Calculated properties

Within PBEsol, B1 SrO (at 12 GPa) is found to have a lattice constant a of 4.963 Å, a density of 5.629 g/cm³, a mean distance to the nearest neighbour of 2.482 Å, a shortest distance from O to its first shell of neighbours of 2.482 Å, a longest distance from O to its first shell of neighbours of 2.482 Å and a change in volume of -9.649 %. Measurements on SrO (rock salt, Fm-3m) at ambient pressure find a = 5.15 Å and a density of 4.99 g/cm³ (300 K, X-ray density). Within PBEsol, delafossite CuScO₂ (R3̄m, No. 166) (remark: without LO-TO splitting) is found to have a highest zone-center phonon frequency of 696 cm⁻¹. Within PET-OMAD-S (machine-learned potential), cubic MoW₃ (Fm3̄m, No. 225) is found to have a formation energy of 0.00 eV per atom. Within PET-OMAD-S (machine-learned potential), hcp Lu (-1% uniaxial strain along [0001]) is found to have a volume of 26.9 Å³ per atom. As measured, unstrained Lu (P63/mmc) has a volume of 29.69 Å³/atom (diffraction). cubic Ca₃NSb (Pm3̄m, No. 221) (+1.2% uniaxial strain along [001]) was studied in MACE-MPA-0 (machine-learned potential), where its volume equals 23.2 Å³ per atom. As measured, unstrained Ca3NSb (Pm-3m) has a volume of 22.87 Å³/atom (diffraction). rock-salt LiI (+0.75% biaxial strain in the (001) plane) was studied in PBEsol (remark: doubtful), where its hole mass (harmonic mean over directions) equals 0.784 m_e. Within r²SCAN, NaTl-type LiZn (Fd3̄m, No. 227) is found to have a formation energy of -0.21 eV per atom. Within r²SCAN+SOC, tetragonal LaC₂ (+1.2% biaxial strain in the (001) plane) is found to have a theoretical band gap of 0.00 eV. Experimentally, unstrained LaC2 (I4/mmm) has a band gap of 0 eV (a metal, no gap). Within PBEsol, rock-salt CaS (-1.5% biaxial strain in the (001) plane) is found to have a theoretical band gap of 2.08 eV. When unstrained CaS (NaCl type, Fm-3m) is measured, the band gap is 4.43 eV (single crystal, 2 K, indirect, X conduction band to Gamma valence band). Within PBE+D3(BJ), T2-MgAl₂C₂ is found to have a volume of 11.3 Å³ per atom. As measured, it has a volume of 11.49 Å³/atom (298 K, diffraction). B2 YCu was studied in PBEsol, where its volume equals 20.1 Å³ per atom. tetragonal CoPtNiAl₃ (P4mm, No. 99) was studied in SevenNet-l3i5 (machine-learned potential), where its elastic constant C44 equals 66.16 GPa, its Poisson's ratio (Hill average) equals 0.401, its longitudinal speed of sound in a polycrystal equals 5.229 km/s, its transverse speed of sound in a polycrystal equals 2.122 km/s and its elastic Debye temperature equals 305.4 K. Within PBEsol, zinc-blende InP (+1.5% uniaxial strain along [001]) is found to have a volume of 25.5 Å³ per atom. Experiment gives unstrained InP (F-43m) a volume of 25.41 Å³/atom (diffraction). MgGeN2 (P3m1) was studied in PET-MAD-S 1.6 (machine-learned potential), where its shear modulus (Hill average) equals 83.83 GPa, its Young's modulus (Hill average) equals 208.8 GPa, its elastic constant C11 equals 261.8 GPa, its elastic constant C12 equals 90.08 GPa, its elastic constant C13 equals 54.36 GPa and its elastic constant C33 equals 310.0 GPa. Within PBEsol on HSE06 bands with spin–orbit coupling, ScInN2 (R3m) (+1.5% uniaxial strain along [11-20]) is found to have an electron mobility at 300 K (mean over directions) of 815.5 cm²/(V s), an electron mobility at 300 K (along the stress) of 945.8 cm²/(V s), an electron mobility at 300 K (across the stress, on average) of 750.3 cm²/(V s), a hole mobility at 300 K (mean over directions) of 40.20 cm²/(V s), a hole mobility at 300 K (along the stress) of 33.39 cm²/(V s) and a hole mobility at 300 K (across the stress, on average) of 43.61 cm²/(V s). rock-salt BaS (Fm-3m) (-0.5% biaxial strain in the (001) plane) was studied in r²SCAN+D3(BJ) (remark: doubtful), where its mean electron effective mass equals 0.42 electron masses.